We ran rVV10 on Au2P2Se3S [Cm, monoclinic] and found that its calculated energy gap is 0.00 eV.
When W2NiAl3 [R-3m, rhombohedral] is calculated with AM05, the density of states within about 0.4 eV of the Fermi energy is 0.371 states/eV per atom.
When ZrPtAg [I4mm, tetragonal] is calculated with PBEsol+SOC, the density of states within about 0.2 eV of the Fermi energy is 0.409 states/eV per atom.
In the lab, AgAlSe2 (I-42d) shows a volume of 23.83 Å³/atom (diffraction). When AgAlSe2 [R-3m] is calculated with SCAN+rVV10, the cell volume per atom is 22.7 Å³ per atom.
When SrAg2GeS3Se [P1, triclinic] is calculated with HISS, the average electron effective mass is 0.23 m_0.
When CdMgZn3STe4 [Cm, monoclinic] is calculated with MACE-MPA-0 (machine-learned potential), the Hill-averaged shear modulus G_H is 18.15 GPa, the E_VRH is 47.82 GPa, the maximum zone-centre phonon frequency ω_max of the modelled cell is 266.8 cm-1, the energy of mixing ΔE_mix (reference states: CdZn4STe4 and CdMg4STe4, both in space group Imm2) is 15.65 meV per atom, the Hill-averaged Poisson ratio is 0.317 and the polycrystalline longitudinal elastic wave velocity v_l is 3.733 km s⁻¹.
We ran HISS on Pd5Pt [P4/mmm] (on the lattice of Pd5Ni) and found that its calculated energy gap is 0.00 eV.
We ran PET-OMAD-S (machine-learned potential) on tantalum tetratelluride [P4/mcc, tetragonal] (remark: without LO-TO splitting) and found that its ω_max(Γ) is 180 cm-1.
We ran r2SCAN meta-GGA on Mn2CoGe [F-43m, cubic] (-1.5% uniaxial strain along [001]) and found that its D_calc is 7.616 g/cm^3, its ⟨d_NN⟩ is 2.576 Å, its shortest bond length from Mn to its first coordination sphere is 2.576 Å, its longest Mn–X distance (X = first-shell neighbor) is 2.576 Å and its ⟨ε_⊥⟩ is 0.719 %.
We ran PET-OMat-S (machine-learned potential) on Y3PdCd2 [P4/mmm, tetragonal] and found that its cell volume per atom is 24.7 Å³ per atom.
We ran HSE06 hybrid DFT on BaZnGa2Al [I-4m2] (remark: without LO-TO splitting) and found that its ω_max(Γ) is 250 cm-1.
When InAl2P3 [I-4m2, tetragonal] (+3% uniaxial strain along [001], other dimensions held) is calculated with HSE06 hybrid DFT, the calculated energy gap is 2.21 eV.
We ran DFT (PBEsol) on BeGaAlTe4 [I-4, tetragonal] and found that its lowest ω_opt(Γ) (< 0 if imaginary) is 66.02 cm-1.
When MgScCu2 [P4/mmm, tetragonal] is calculated with DFT-LDA, the E_f is -0.19 eV atom⁻¹.
When Cd3MgSTe3 [P3m1, trigonal] is calculated with DFT (PBEsol), the E_f is -0.52 eV atom⁻¹.
Experiment gives unstrained SrCl2 (Fm-3m) a thermal conductivity of 2.11 W/(m K) (ceramic, 300 K, hot-pressed, impure, corrected for 3 vol% TiO2 opacifier) and a thermal conductivity of 2.3 W/(m K) (300 K). We ran PET-OMat-S+D3(BJ) (machine-learned potential) on fluorite-type strontium chloride (+2.4% biaxial strain in the (111) plane) and found that its directionally averaged lattice thermal conductivity κ_L at 300 K is 1.949 W/(m·K), its lattice thermal conductivity κ_⊥ (normal to c) at 300 K is 1.854 W/(m·K), its c-axis lattice thermal conductivity at 300 K is 2.140 W/(m·K) and its orientation-averaged phonon thermal conductivity at 300 K for isotopically pure material is 1.957 W/(m·K).
When AgZnInSe3 [P1, triclinic] is calculated with r2SCAN meta-GGA, the maximum zone-centre phonon frequency ω_max of the modelled cell is 229.3 cm-1.
We ran vdW-DF-cx on kesterite-type Cu2NiGeS4 and found that its density of states within about 0.2 eV of the Fermi energy is 0.762 states/eV per atom.
When MgRh5 [P-62m, hexagonal] (+2% biaxial strain in the (0001) plane) is calculated with HSE06 hybrid DFT, the cell volume per atom is 14.2 Å³ per atom.
When Sc4ZrZn [P4/mmm, tetragonal] is calculated with HSE06 hybrid DFT, the density of states within about 0.4 eV of the Fermi energy is 0.811 states/eV per atom.
We ran DD-RSH-CAM on Cs2SnBrCl3I2 [Fmm2, orthorhombic] and found that its calculated lowest direct bandgap is 3.463 eV.
We ran SevenNet-0 (machine-learned potential) on BaTiAs2 [P63/mmc, hexagonal] (+2.4% biaxial strain in the (0001) plane) and found that its lowest ω_opt(Γ) (< 0 if imaginary) is 50.51 cm-1.
We ran PET-OMat-S+D3(BJ) (machine-learned potential) on Li2InGaO4 [I-4, tetragonal] (at 3 GPa) (remark: without LO-TO splitting) and found that its ω_max(Γ) is 639 cm-1.
When Ti2InN [R-3m] is calculated with AM05, the E_f is -1.25 eV atom⁻¹.